[DFT-r2SCAN] Al2Co4CrFe in No. 166: lattice parameter along the a axis = 4.003 Å, c-axis lattice parameter = 19.59 Å, crystallographic density Dx = 7.287 g/cc, average nearest-neighbor distance = 2.439 Å
[DFT-PBEsol] SrCa2MoN4 in Pmn21, at 4 GPa: calculated bandgap = 2.4 eV
[DFT (LDA)] IrS2Ti6 in No. 189 (remark: doubtful: it includes the strain energy of another functional's geometry): heat of formation = -1.0 eV per atom
[PET-MAD-S 1.6 (machine-learned potential)] GaHg2NaS4 in No. 121, lattice fixed to that of AgHg2GaS4: G_Hill = 11.52 GPa, E_Hill = 32.43 GPa, elastic constant C11 = 69.46 GPa, elastic constant C12 = 57.54 GPa, elastic constant C13 = 52.30 GPa, elastic constant C33 = 62.29 GPa
[DFT-PBEsol] AsBi2In8P3 in No. 6: volume = 25 Å^3/atom
[DFT-PBEsol] TiCoSi in Pnma, -2% uniaxial strain along [100]: calculated bandgap = 0.0 eV
[SCAN] Br6K2Ta in No. 225 (remark: doubtful: it includes the strain energy of another functional's geometry): heat of formation = -1.5 eV per atom
[r2SCAN+D3(BJ)] F4Ge in No. 15, +2% isotropic strain within the (010) plane: electron effective mass = 0.72 m₀
[DFT-PBEsol] CuP2Si in No. 122: heat of formation = -0.1 eV per atom
[DFT-r2SCAN] CaIr2In2 in I4/mmm, +2% uniaxial strain along [001]: mean density of states in a window of roughly ±0.2 eV centred on EF = 0.427 states/eV per atom, strain energy = 2.378 meV/atom, applied uniaxial stress (σ > 0 for tension) = 1.688 GPa
[LDA (VWN)] GeSn2Te6 in No. 164: mean density of states in a window of roughly ±0.2 eV centred on EF = 0.624 states/eV per atom
[SCAN] Cd2OSe in No. 122 (remark: doubtful: it includes the strain energy of another functional's geometry): heat of formation = -0.9 eV per atom
[DFT-r2SCAN] BaO3V in No. 65: crystallographic density Dx = 6.500 g/cc, average nearest-neighbor distance = 2.123 Å, lattice parameter along the a axis = 5.551 Å, b lattice parameter = 5.552 Å, c-axis lattice parameter = 3.917 Å, mean distance between the barium site and the 8 closest atoms = 2.773 Å
[DFT-PBEsol] NbPt2Ta3W2 in No. 25: mean density of states in a window of roughly ±0.2 eV centred on EF = 0.792 states/eV per atom
[DFT-HSE06] BaCo3Cu2 in No. 191: calculated bandgap = 0.0 eV
[r2SCANh] AgO3V in No. 148: calculated minimum vertical band gap = 2.586 eV, median optical transition energy = 5.188 eV
[DFT-r2SCAN] Pt5NiGe3 in Amm2: heat of formation = -0.4 eV per atom
[r2SCAN+D3(BJ)] C4H20Cl6Ir2O6 in No. 2, +0.8% isotropic strain within the (001) plane (remark: doubtful): hole effective mass (harmonic mean over directions) = 7.301 m₀
[DFT-PBEsol] CuIn2MnS4 in No. 42: volume = 22 Å^3/atom
[DFT-r2SCAN] Ba2CaO6Ta in No. 12, +1% isotropic strain within the (001) plane: largest Ta–ligand distance in the first coordination shell = 1.993 Å, strain component in the direction normal to (001) = -0.908 %
[GFN1-xTB (tight binding)] Cu6Sn in No. 166, +2.25% isotropic strain within the (10-10) plane: volume = 14 Å^3/atom
[DFT-PBEsol] CGaMoTi in No. 164: lowest ω_opt(Γ) (< 0 if imaginary) = 92.13 cm⁻¹
[MACE-MPA-0 (machine-learned potential)] Ti6Fe2Co3Ir in I4mm, -4.5% biaxial strain in the (110) plane: strain energy = 32.02 meV/atom, average in-plane stress (σxx + σyy)/2 (tensile > 0) = -8.128 GPa
[rev-vdW-DF2] MoReTe4 in No. 187: volume = 25 Å^3/atom
[SevenNet-l3i5 (machine-learned potential)] AgHgLiSiTe4 in No. 7: incompressibility = 28 GPa
[SCAN0] B8 MgTe, +1% axial strain in the [1-100] direction: volume = 26 Å^3/atom; vs measured: unstrained MgTe (P63mc): volume = 33.00 Å³/atom (diffraction)
[DFT-PBEsol] NaLi3Au4Br8 in R-3m: volume = 28 Å^3/atom
[MN12-SX] Ge2K2O7PbSr in No. 143: calculated bandgap = 4.5 eV
[PBEsol+SOC] Ge2Ni2Np in No. 123, +1.5% axial strain in the [001] direction: magnetization M = 0.0 μB/atom
[DFT-HSE06] MgZn6S6Se in R3m, -1% biaxial strain in the (0001) plane: calculated minimum vertical band gap = 2.795 eV
[DFT-r2SCAN] AsIn4NSb2 in No. 156: crystallographic density Dx = 5.821 g/cc, average nearest-neighbor distance = 2.526 Å, lattice parameter along the a axis = 4.266 Å, c-axis lattice parameter = 14.33 Å, average In-site bond length (first coordination sphere) = 2.603 Å
[v2-sregTM] CuAu-type NiPt: magnetization M = 0.6 μB/atom; vs measured: NiPt (disordered, Fm-3m): saturation moment per atom = 0.25 μB (disordered, vibrating sample magnetometer)